Simulation summary

formula & space group & system & experiment & functional & remark & result \\
\hline
Ag2AuSn & P3m1 & - & - & r2SCAN & doubtful & density of states within about 0.2 eV of the Fermi energy 0.290 states/eV per atom \\
WCrO4 & P-421m & - & - & PET-OMat-S (machine-learned potential) & doubtful: it relaxed to a cell whose proportions differ from the given one's by over 8% & B0 206 GPa \\
Pt3Cd3Ga2 & Pmm2 & at 16 GPa & - & PBEsol & - & density of states within about 0.2 eV of the Fermi energy 0.329 states/eV per atom \\
1T-TiSe2 & - & biaxially strained by +2% in the (0001) plane, cell otherwise fixed & - & r²SCAN+D3(BJ) & without LO-TO splitting & ω_max(Γ) 292 cm⁻¹ \\
Cu4AgCl5 & Immm & - & - & PW91 & doubtful: it relaxed to a cell whose proportions differ from the given one's by over 8% & theoretical bandgap energy 0.28 eV \\
Cd2ZnSTe2 & Imm2 & +2% equibiaxial strain in (001) & - & PBE+D3 & - & energy relative to the unstrained structure 2.964 meV/atom; average in-plane stress (tensile positive) 0.886 GPa \\
TaNbCN & Pmn21 & - & - & r2SCAN & - & density of states within about 0.4 eV of the Fermi energy 0.488 states/eV per atom \\
Lu2GaAlS5O & Cm & - & - & r2SCAN & - & theoretical Eg (direct) 1.384 eV \\
Y3GaO6 & Cmc21 & ε_[001] = +1%, uniaxial & - & MACE-MPA-0+D3(BJ) (machine-learned potential) & - & V/N 13.5 Å3/atom \\
ZnSnGe2O4 & I4mm & - & - & rev-vdW-DF2 & - & V/N 14.9 Å3/atom \\
ordered SbOCl0.5Br0.5 & - & atomically thin sheet & - & HSE06@PBE & - & theoretical Eg (direct) 2.862 eV \\
ZrPt2Se6 & P-3m1 & +2.4% equibiaxial strain in (0001) & - & GFN1-xTB (tight binding) & doubtful: it relaxed to a cell whose proportions differ from the given one's by over 8% & V/N 20.6 Å3/atom \\
ordered InP0.5Sb0.5 & P3m1 & - & - & PBE & - & cell parameter a 4.440 angstrom; lattice parameter c 7.332 angstrom; mass density 5.074 g cm⁻³; average nearest-neighbour interatomic distance 2.662 angstrom \\
InAl3NAs3 & Cm & +3% biaxial strain in the (001) plane & - & PBEsol & - & energy relative to the unstrained structure 11.54 meV/atom; average in-plane stress (tensile positive) 2.971 GPa \\
rutile SnO2 & P42/mnm & - & formation enthalpy = -580.8 kJ/mol (cassiterite, 298.15 K) & MACE-MPA-0+D3(BJ) (machine-learned potential) & - & E_f -1.94 eV/atom \\
Mo2S3Se & P3m1 & -3% biaxial strain in the (0001) plane & - & PBE0@PBE & - & theoretical Eg (direct) 2.918 eV \\
ZrSi5N8 & R-3m & - & - & PBEsol & - & Debye temperature ΘD from the average sound velocity 1009 K \\
ordered Zr0.5Ti0.5Se2 & Cmmm & - & - & PBE & - & mass density 5.035 g cm⁻³; average nearest-neighbour interatomic distance 2.581 angstrom; cell parameter a 8.969 angstrom; lattice constant b 9.045 angstrom; lattice parameter c 3.699 angstrom; mean bond length between the Se site and its 3 nearest neighbours 2.622 angstrom \\
L12 Fe3Ni & - & - & - & PBEsol & - & B0 180 GPa \\
BiSb3Se3Te3 & R3m & -2.25% equibiaxial strain in (001) & - & r²SCAN+D3(BJ) & - & cell parameter a 4.084 angstrom; lattice parameter c 61.57 angstrom; mass density 6.688 g cm⁻³; average nearest-neighbour interatomic distance 2.937 angstrom; shortest Bi–neighbor distance in the first coordination shell 3.004 angstrom; distance from Bi to its farthest first-shell neighbor 3.064 angstrom \\
CdPSe3 & R-3 & -1% equibiaxial strain in (0001) & unstrained CdPSe3 (rhombohedral, R-3): band gap = 2.28 eV & r²SCAN+D4 & - & theoretical bandgap energy 1.77 eV \\
FePt & R-3m & - & FePt (P4/mmm): ordered moment = 2.8 μB (for Fe) & revTPSS & - & density of states within about 0.2 eV of the Fermi energy 0.828 states/eV per atom; Fermi-surface average of vF 4.197 10⁵ m/s; spin polarization P close to the Fermi level -57.39 %; largest atomic spin magnetic moment 2.954 μ_B \\
NbZrSnSe6 & - & atomically thin sheet & - & PBEsol & - & vacuum work function 5.47 eV \\
In3NPAs & P3m1 & - & - & PBE & - & V/N 23.8 Å3/atom \\
Pd4AuAgSn4 & Pm & [100]–[010] shear strain: +4.5% & - & LAK & - & theoretical bandgap energy 0.00 eV \\
LaLuO3 & C2/m & ε_[100] = +2%, uniaxial & LaLuO3 (Pnma): optical gap = 5.6 eV (at an unstated temperature, on a single crystal) & HSE06@PBE & - & theoretical bandgap energy 5.70 eV \\
Co8BN & P-42m & - & - & PET-OMat-S (machine-learned potential) & - & lowest optical phonon frequency at Γ (imaginary shown as negative) -121.0 cm⁻¹ \\
ordered Mg0.5Zn0.5FeF5 & C2 & - & - & SevenNet-0 (machine-learned potential) & not the ground state & lowest optical phonon frequency at Γ (imaginary shown as negative) 15.26 cm⁻¹ \\
ordered Rb0.5K1.5Se & P6/mmm & - & - & PET-OMAD-S (machine-learned potential) & - & V/N 39.3 Å3/atom \\
IrFeCoSi & F-43m & - & - & MACE-MPA-0 (machine-learned potential) & without LO-TO splitting & ω_max(Γ) 280 cm⁻¹ \\
ordered Hf0.5Zr0.5SiO4 & I-4m2 & - & - & PBEsol & - & hole effective mass (harmonic mean over directions) 2.323 m_0 \\
Ga2AlAs3 & Cm & - & - & PBE & - & E_f -0.39 eV/atom \\